First-principles data

Crystal  Space group  Case  Method  Result  experiment
Zn4NiS5  C2  -  r²SCAN  heat of formation -0.8 eV/atom  -
Pb2SeS  No. 166  -  HSE  computed smallest direct gap 0.82 eV; ρ_calc 7.78 g cm⁻³; energy relative to the most stable decomposition products 5 meV/atom  PbS0.5Se0.5 (alloy, Fm-3m): band gap = 0.33 eV (300 K)
TlLaSe2  Fd-3m  (210) surface  r2SCAN+rVV10  γ_surf 0.6 J/m2  -
InGa2P3  Cmc21  temperature: 300  r2SCAN+rVV10  lattice contribution to the thermal conductivity at 300 K, maximized over direction (Boltzmann equation, r2SCAN functional) 47.71 W/(m·K); average LTC at 300 K excluding isotope scattering, from r2SCAN Boltzmann transport calculations 48.18 W/(m·K); four-phonon contribution to the total scattering rate of heat-carrying phonons at 300 K (BTE, r2SCAN) 17.5 %; phonon MFP at 50% of cumulative κL at 300 K from the Boltzmann transport equation with r2SCAN 655.2 nm; κ_lat along the a axis at 300 K from the phonon Boltzmann equation in r2SCAN 46.79 W/(m·K); component of the lattice thermal conductivity tensor along b at 300 K (DFT-r2SCAN, BTE) 47.71 W/(m·K)  -